First-principles data

Calculations on ScLiS2 (space group No. 166) (+0.75% uniaxial strain along [1-100]) with PBEsol yield a calculated band-gap energy of 1.33 eV.
With HSE06, we obtain for PbMgSe2 (space group No. 166) a calculated band-gap energy of 1.21 eV.
Calculations on Li2GeN2 (space group I4/mmm) with optB86b-vdW yield a calculated band-gap energy of 1.15 eV.
In the lab, Rh3Hf (Pm-3m) shows a band gap of 0 eV (Cu3Au type, a metal, no gap). Calculations on Rh3Hf (space group No. 221) with r2SCAN yield a calculated band-gap energy of 0.00 eV.
Experiment gives unstrained Rb2Te (phase not stated) a band gap of 3.3 eV. With HSE06, we obtain for antifluorite rubidium telluride (-2% uniaxial strain along [001]) a calculated band-gap energy of 2.59 eV.
With SCAN, we obtain for T2-MgAl2C2 (space group P-3m1) (-1.6% biaxial strain in the (11-20) plane) a calculated band-gap energy of 1.97 eV.
In experiments on unstrained Al (Fm-3m), the band gap is 0 eV (a metal, no gap). Calculations on aluminum (+0.5% uniaxial strain along [110]) with PBE yield a calculated band-gap energy of 0.00 eV.
Calculations on Zn2MgS3 (space group No. 119) (on the lattice of CdZn2S3) with PBE0@PBE yield a calculated band-gap energy of 4.23 eV.
Experimentally, unstrained GaN (wurtzite, P63mc) has a band gap of 3.4 eV (at Γ). Calculations on gallium(III) nitride (-0.75% biaxial strain in the (0001) plane) with HSE06@PBE yield a calculated band-gap energy of 3.25 eV.
When unstrained Li2O (Fm-3m) is measured, the optical gap is 6.6 eV (optical absorption). Calculations on antifluorite lithia (+2.25% shear strain between [001] and [110]) with PBE yield a calculated band-gap energy of 4.94 eV.
In the lab, AlN (P63mc) shows a band gap of 6.2 eV (wurtzite, 300 K, direct). With GW (G0W0@PBE), we obtain for aluminum nitride a calculated band-gap energy of 5.77 eV.
With GW (G0W0@PBE), we obtain for AlB2P3 (space group No. 44) a calculated band-gap energy of 1.11 eV.
Calculations on Cu3Al (space group No. 187) (on the lattice of NiCu3) with PBE yield a calculated band-gap energy of 0.00 eV.
In the lab, unstrained CdS (zincblende, F-43m) shows a band gap of 2.4 eV (300 K, direct). Calculations on zinc-blende CdS (space group F-43m) (-1% biaxial strain in the (111) plane) with revPBE+D3(BJ) yield a calculated band-gap energy of 1.26 eV.
In experiments on SrO (Fm-3m), the band gap is 5.8 eV. With GW (G0W0@PBE), we obtain for rock-salt SrO (space group Fm-3m) a calculated band-gap energy of 4.90 eV.
Calculations on Al3NP2 (space group No. 156) with HSE06 yield a calculated band-gap energy of 0.84 eV.